Ca2LaRh [Cmcm], (021) surface / r2SCAN / surface energy 0.59 J/m2
cubic lutetium(III) oxide / r2SCANh, of the electrons alone, at long wavelengths / birefringence 0.000 / refractive index 1.924; vs lab value: refractive index 1.927 (C, at 589 nm)
Cu₂ZnSiTeSe₃ [Cm, monoclinic] / HSE06 / volume 22.8 Å³/atom
Fe23C6 [Fm-3m] / r2SCAN / theoretical band gap 0.00 eV
CaAu₃Si [P4/nmm, tetragonal] / r2SCAN / bulk modulus 94 GPa
Ti₃Ru [Fm-3m, cubic] / r2SCAN / bulk modulus 157 GPa
Ac₆IrO₁₂ (0001) [R-3, rhombohedral] / r2SCAN / surface energy 0.70 J/m2
SnW₂O₈ [P2/c, monoclinic] / HSE06 / lattice thermal conductivity in its best direction at 300 K by the Boltzmann equation in HSE06 10.68 W/(m K)
Li₂CuSn [Fm-3m, cubic] / r2SCAN / spin polarisation of the current, negative for the minority spin 0.00 % / lowest plasma frequency of any direction 7.51 eV / highest plasma frequency of any direction 7.51 eV / resistivity times mean free path 9.5 10⁻¹⁶ Ω m² / resistivity times mean free path, along the best axis 9.5 10⁻¹⁶ Ω m² / resistivity times mean free path, along the worst axis 9.5 10⁻¹⁶ Ω m²
La2SbS5 [P-1] / r2SCAN / density 4.47 g/cm³ / energy above competing phases 98 meV/atom / cohesive energy 4.73 eV/atom / states at Fermi level 0.06 per eV per atom
Li₂Ba₆Zn [Fmmm, orthorhombic] / LDA / bulk modulus 13 GPa
thallium gallium ditelluride (TlGaTe₂) [I4/mcm, tetragonal] / PBEsol, at 300 K with vibrations / volume at 300 K with vibrations by PBEsol 30.25 Å³ per atom; vs lab value: volume 30.48 Å³/atom (diffraction)